First-principles data

HSE06 gives CdSe (P42/mnm) a cell volume per atom of 30.5 Å3/atom. As measured, CdSe (P63mc) has a volume of 28.05 Å³/atom (diffraction). AM05 predicts that KNaPH (P3m1, no. 156) (-1.5% uniaxial deformation along [11-20]) has an orientationally averaged effective hole mass (harmonic average) of 1.015 m0, an elastic strain energy of 0.568 meV atom⁻¹ and a stress along the uniaxial loading direction (positive for tension) of -0.534 GPa. GFN1-xTB (tight binding) gives Pb5CdSeTe5 (P3m1, no. 156) (remark: without LO-TO splitting) a highest optical phonon frequency at Γ of 170 cm^-1. WC predicts that RbPbRhF6 (F-43m) has an average electron effective mass of 0.78 m0. r²SCAN gives BaCu4Sb2 (R-3m, no. 166) an average DOS within approximately ±0.2 eV of the Fermi level of 0.306 states/eV per atom. HSE06 predicts that VPO5 (P4/nmm) (started as P4/nmm) (remark: doubtful: it relaxed to a cell whose proportions differ from the given one's by over 8%) has a calculated band gap of 3.14 eV. r²SCAN predicts that LiHfRh4Zn2 (P4/mmm, no. 123) has a formation energy per atom of -0.60 eV atom⁻¹. PBEsol gives Y3Rh2ZnIn3 (P-62m) an average DOS within approximately ±0.2 eV of the Fermi level of 0.626 states/eV per atom. SevenNet-0 (machine-learned potential) gives AgCu4NiSn2 (Pm, no. 6) a formation energy per atom of -0.01 eV atom⁻¹. WC predicts that tetragonal tungsten(VI) oxide (P4/ncc, no. 130) (-1.5% uniaxial deformation along [001]) (remark: doubtful: the cell's symmetry or starting geometry may have kept it from a lower structure) has a calculated direct gap E_g,dir of 0.413 eV. In experiments on unstrained WO3 (P21/c), the smallest direct gap is 3.5 eV (direct optical gap, photoelectrochemical). sX-LDA gives SeBr3 (Cm, no. 8) (at 3 GPa) a calculated direct gap E_g,dir of 1.995 eV. r2SCAN+rVV10 predicts that Pb3Be2S5 (R3m, no. 160) has a formation energy per atom of -0.73 eV atom⁻¹. r2SCAN+rVV10 predicts that C7H8S (P21, no. 4) (at 4 GPa) (remark: doubtful) has an average electron effective mass of 1.11 m0. MACE-MPA-0 (machine-learned potential) gives Y4SnTe4 (C2/m, no. 12) ((100) in-plane biaxial strain of -0.75%) an elastic strain energy of 0.798 meV atom⁻¹ and an average in-plane stress (σ_xx + σ_yy)/2 (tensile > 0) of -0.520 GPa. r²SCAN predicts that Ti4Al (I4/mmm, no. 139) has a cell volume per atom of 17.0 Å3/atom. SG4 predicts that barium digermanide (BaGe2) (P-3m1, no. 164) has a cell volume per atom of 26.7 Å3/atom. Measurements on BaGe2 (I41/amd) find a volume of 27.93 Å³/atom (diffraction). GFN1-xTB (tight binding) predicts that In2Al2BP5 (Cm, no. 8) ((010) in-plane biaxial strain of -1.2%) has a cell volume per atom of 20.8 Å3/atom. LDA (VWN) predicts that MgYCu2 (P63/mmc, no. 194) (at 20 GPa) has an average DOS within approximately ±0.2 eV of the Fermi level of 0.695 states/eV per atom. r²SCAN gives Zn2Cd6S7Se (P3m1) a formation energy per atom of -0.80 eV atom⁻¹. PBEsol gives ordered CdSn0.5Si0.5P2 (I-4, no. 82) an average electron effective mass of 0.11 m0. r²SCAN predicts that Sc3Cu4 (I4/mmm, no. 139) ((001) in-plane biaxial strain of -1.6%) has a magnetic moment of 0.15 μB per atom. HSE06 predicts that TiAgCo2 (P4/mmm, no. 123) (remark: doubtful) has a calculated band gap of 0.00 eV. HSE06 predicts that AgSbH6 (P4/mmm) (P4/mmm order with 33% unlike pairs) has a calculated band gap of 0.00 eV. HSE06+D3 gives Rn (Im-3m) a cell volume per atom of 76.9 Å3/atom. rigid-ion Morse (force field) gives Sc2Ti2O7 (Fd-3m) a bulk modulus K of 184 GPa. B1WC predicts that Ba3ZnSe4 (R-3c, no. 167) (+1.6% [0001] uniaxial strain, lateral dimensions fixed) has a calculated band gap of 2.67 eV. LDA gives vanadyl dibromide (VOBr2) (Immm, no. 71) (magnetic ordering: ferromagnetic) (remark: doubtful: it includes the strain energy of another functional's geometry) a formation energy per atom of -1.92 eV atom⁻¹. GFN1-xTB (tight binding) gives titania(B) (C2/m, no. 12) (+4.5% [001]/[010] shear strain) an elastic strain energy of 4.711 meV atom⁻¹ and a shear component of the stress tensor of 3.178 GPa. r2SCAN+D3(BJ) gives C4H6N2Te2Ge (Pmmn, no. 59) (at 1 GPa) a maximum first-shell bond length around germanium of 1.919 Å and a ΔV/V_0 of -10.18 %. PET-OMat-S (machine-learned potential) gives La3NiGa5 (P-62m) a cell volume per atom of 22.3 Å3/atom. r2SCAN+D3(BJ) predicts that FeNb2S6 (Cm, no. 8) (ordered, space group Cm, 56% unlike pairs) has a magnetic moment of 0.06 μB per atom. PBEsol gives Dy2Pd3ZnSi4 (P-4m2) a cell volume per atom of 16.8 Å3/atom.